DFT-HSE06 gives PtS₂ [P6₃mc] a calculated electronic band gap of 1.2 eV. Experimentally, PtS2 (P-3m1) has a band gap of 0.95 eV (layer-type structure).

vdW-DF-C09 gives PdSeS [P2₁/c] ((001) plane strained biaxially by +1%) a calculated electronic band gap of 0.0 eV. Measurements on unstrained PdSeS (PdS2 type) find a band gap of 0.65 eV.

HSE06@PBE gives Ga₅AlAs₆ [C222] ((001) plane strained biaxially by -2%) a calculated electronic band gap of 1.1 eV.

GW (G0W0@PBE) predicts that CdZnSn₂O₆ [R3] has a calculated electronic band gap of 2.6 eV.

DFT-PBE predicts that GaSBr [Pmmn] has a calculated electronic band gap of 1.4 eV.

HSE06@PBE gives LiNbS₃ [C2/m] a calculated electronic band gap of 1.3 eV.

PBE0@PBE predicts that 2H delafossite AgAlO₂ has a calculated electronic band gap of 3.6 eV. As measured, AgAlO2 (Pna21) has a band gap of 2.95 eV (powder).

GLLB-SC predicts that Cd₄SeTe₃ [P3m1] has a calculated electronic band gap of 0.9 eV.

MS2 gives CuPt-type InAlP₂ a calculated electronic band gap of 1.7 eV. Experiment gives Al0.5In0.5P (alloy, F-43m) a smallest direct gap of 2.69 eV (film, 5 K).

DFT-HSE06 gives Sn4Ge2Se3Te3 [P2/m] (at 8 GPa) a calculated electronic band gap of 0.0 eV.

rSCAN predicts that Pt₃Pd₃GeSi₂ [Amm2] (biaxially strained by +2.4% in the (001) plane, cell otherwise fixed) has a calculated electronic band gap of 0.0 eV.

DFT-PBE gives Sr2TiSnO6 [P4/mmm] (P4/mmm order with 67% unlike pairs) a calculated electronic band gap of 2.9 eV.